Simulation summary

PBEsol+DMFT predicts that Hf2CrNi (space group P4/mmm) (on the lattice of Hf2CrPt) has a calculated band gap of 0.0 eV.
DD-r²SCANH gives I2Br (space group C2) (+1% uniaxial strain along [100]) (remark: doubtful: differences from other cells or methods may come from unequal k-meshes, smearings or other settings) a calculated band gap of 2.2 eV.
PBEsol gives NaLiMnS2 (space group Cm) a calculated band gap of 1.3 eV.
r²SCAN+rVV10 predicts that Se2S (space group P1) (-2.4% biaxial strain in the (001) plane) has a calculated band gap of 1.3 eV.
AM05 predicts that ordered MnSi0.5Ge0.5 (space group P2_1) (+1.6% biaxial strain in the (001) plane) has a calculated band gap of 0.0 eV.
PBEsol+DMFT gives ZrRuCoGe (space group P-43m) a calculated band gap of 0.0 eV.
Experiment gives unstrained Cu2CdSiS4 (orthorhombic, Pmn21) a band gap of 2.45 eV. HSE06 gives wurtzite-stannite Cu2CdSiS4 (+1.5% biaxial strain in the (010) plane, other dimensions held) a calculated band gap of 2.2 eV.
r²SCAN gives Ge2STe (space group Pmc21) (remark: doubtful: it relaxed to a cell whose proportions differ from the given one's by over 8%) a calculated band gap of 0.6 eV.
HSE06 predicts that Al3BNAs3 (space group Cm) has a calculated band gap of 0.0 eV.
Experiment gives unstrained RuGe (B20 cubic, P213) a band gap of 0.15 eV (ceramic, electrical resistivity). HSEsol gives RuGe (space group P6/mmm) (on the lattice of FeGe) a calculated band gap of 0.0 eV.
BLYP predicts that Ga3AlPAs3 (space group P3m1) (+2% biaxial strain in the (10-10) plane, other dimensions held) has a calculated band gap of 0.6 eV.
LDA gives Ba3Bi2N7 (space group I4/mmm) a calculated band gap of 0.0 eV.
HSE06 gives LuAlH6 (space group R-3m) (at 6 GPa) a calculated band gap of 3.2 eV.
r²SCAN predicts that Mg2GeSiO6 (space group Cc) has a calculated band gap of 4.1 eV.
ωB97X predicts that GdAgS2 (space group R-3m) has a calculated band gap of 7.3 eV.
r²SCAN predicts that Hf3InN (space group Pm-3m) (on the lattice of Ti3InN) has a calculated band gap of 0.0 eV.